DFT results

At the DFT (LDA) level, Ca<sub>4</sub>HgSe<sub>5</sub> (space group R-3m) shows a calculated E<sub>g</sub> of 1.47 eV.
At the HLE17 level, chromium thiochloride (space group P3m1) (at a pressure of 4 GPa) shows a calculated E<sub>g</sub> of 1.05 eV.
Measurements on CoFe (phase not stated) find a band gap of 0 eV (metallic, no gap). According to optB86b-vdW, B2 CoFe (space group Pm-3m) has a calculated E<sub>g</sub> of 0.00 eV.
According to r2SCAN+rVV10, V3Re2Al (space group P4/mmm) has a calculated E<sub>g</sub> of 0.00 eV.
At the DFT-HSE06 level, Sr<sub>2</sub>CoZnO<sub>2</sub>S<sub>2</sub> (space group P3m1) (fixed Sr<sub>2</sub>CoZnO<sub>2</sub>Se<sub>2</sub> cell) shows a calculated E<sub>g</sub> of 3.04 eV.
According to DFT-HSE06, cubic antiperovskite Ca<sub>3</sub>SnO has a calculated E<sub>g</sub> of 0.44 eV.
According to optB88-vdW, Hf<sub>2</sub>Nb<sub>3</sub>Te<sub>4</sub> (space group Cm) has a calculated E<sub>g</sub> of 0.00 eV.
At the DFT-HSE06 level, Sr<sub>3</sub>Ge<sub>2</sub>O<sub>7</sub> (space group I4/mmm) (+3% axial strain along [110] at fixed cross-section) shows a calculated E<sub>g</sub> of 2.99 eV.
According to TPSS, Ba<sub>2</sub>SrIn<sub>2</sub>As<sub>4</sub> (space group C2/m) has a calculated E<sub>g</sub> of 0.32 eV.
At the DFT-PBEsol level, SrCa<sub>2</sub>MoN<sub>4</sub> (space group Pmn2<sub>1</sub>) shows a calculated E<sub>g</sub> of 2.63 eV.
According to DD-RSH-CAM, C12H8N2Se4 (space group P-1) has a calculated E<sub>g</sub> of 1.68 eV.
Measurements on UPtGa5 (P4/mmm) find a band gap of 0 eV (a metal, no gap). According to HSEsol, UPtGa5 (space group P4/mmm) has a calculated E<sub>g</sub> of 0.00 eV.